Simulation summary

compound  space group  functional  remark  result  experiment
B1 Ca1 N2 Na1  Cmcm  r2SCAN meta-GGA  -  density 2.51 g/cm3; energy relative to competing phases -4 meV/atom; cohesive energy E_c 4.88 eV atom⁻¹  -
F6 Tc1 V1  R-3  r2SCAN+U  -  density 4.06 g/cm3; energy relative to competing phases -10 meV/atom  -
Cu1 Ge2 Mn1 Nd1  I-4m2  r2SCAN meta-GGA  -  density 7.41 g/cm3; energy relative to competing phases 19 meV/atom; total density of states (TDOS) at E_F 0.40 per eV per atom  -
Au1 Br1 F1  Ibam  r2SCAN meta-GGA  -  density 7.19 g/cm3; energy relative to competing phases 35 meV/atom; cohesive energy E_c 2.48 eV atom⁻¹  -
Cu1 Nd1 P2 Zn1  P3m1  DFT (PBE)  -  density 5.89 g/cm3; energy relative to competing phases -30 meV/atom; total density of states (TDOS) at E_F 0.04 per eV per atom  -
lithium metaborate  P4_12_12  DD-r2SCANH  -  calculated energy band gap 11.89 eV  LiBO2 (P21/c): optical gap = 7.56 eV (vacuum-UV transmission cutoff)
In3 S2 Sb1 Se1  Pmm2  r2SCAN+rVV10  -  mean atomic volume 30.4 Å3/atom  -
Ba1 Nd2 Ni1 O5  Immm  r2SCAN+rVV10  4f levels left out  calculated minimum direct band gap 2.02 eV  -
As7 Cs2 Rb1  P1  HSE06 under pressure (with r2SCAN's cells and pressures)  -  derivative of the HSE06 energy gap with respect to ln V 1.15 eV; HSE06 minimum direct gap deformation potential dE_g^dir/d ln V 1.15 eV  -
ZrPtP  P-6m2  r2SCAN meta-GGA  -  ΔH_f -1.22 eV atom⁻¹  -
Hf2NiOs  Fm-3m  r2SCAN meta-GGA  -  density 15.16 g/cm3; energy relative to competing phases 63 meV/atom; cohesive energy E_c 6.95 eV atom⁻¹; total density of states (TDOS) at E_F 0.65 per eV per atom  -
spinel magnesium manganese(III) oxide  I4_1/amd  r2SCAN+U+rVV10  -  magnetic moment 0.00 Bohr magnetons per atom  MgMn2O4 (phase not stated): saturation moment per atom = 0.029 μB (4.2 K, approximate)
Au2 Si1 Te1  P-4m2  r2SCAN+rVV10  -  mean atomic volume 25.7 Å3/atom  -
F3 Mo1 Rb1  I4/mmm  DFT (PBE)  -  largest local moment 2.83 μ_B; J_s 0.48 T; Fermi-level spin polarization magnitude 76 %; min(E_non-FM) − E_FM 21 meV per magnetic atom  -
As4 Cu1 Fe3 K2  Ima2  r2SCAN+rVV10  -  density 4.84 g/cm3; energy relative to competing phases 9 meV/atom; cohesive energy E_c 3.65 eV atom⁻¹; total density of states (TDOS) at E_F 0.42 per eV per atom  -
Mn5 Rb2 Te6  Imm2  DFT (PBE)  -  mean atomic volume 34.0 Å3/atom  -
Ni1 O2 Rb2  I4/mmm  r2SCAN+rVV10  -  elastic shear modulus 13 GPa; elastic modulus 35 GPa  -
Bi2 Sn1  R-3m  r2SCAN meta-GGA  -  density 7.78 g/cm3; cohesive energy E_c 2.57 eV atom⁻¹; total density of states (TDOS) at E_F 0.102 per eV per atom  -
YMgSn  P4/nmm  DFT (PBE)  -  magnetic moment 0.00 Bohr magnetons per atom  -
Al1 Bi1 O3  Cm  an optimally tuned hybrid (PBE-based, with a spin-orbit correction)  -  calculated energy difference ΔE_g between the smallest direct and fundamental band gaps using the optimally tuned (OT) hybrid 0.45 eV  -
potassium palladium(II) chloride  P4/mmm  HSEsol  -  magnetic moment 0.00 Bohr magnetons per atom  -
As6 Ni1 Th3  P2_1/m  r2SCAN meta-GGA  -  ΔH_f -1.12 eV atom⁻¹  -
ordered Rb1.5Li0.5S  P2_1/m  r2SCAN meta-GGA  -  mean atomic volume 30.7 Å3/atom  -
rock salt caesium bromide  Fm-3m  DFT (PBE)  -  magnetic moment 0.00 Bohr magnetons per atom  -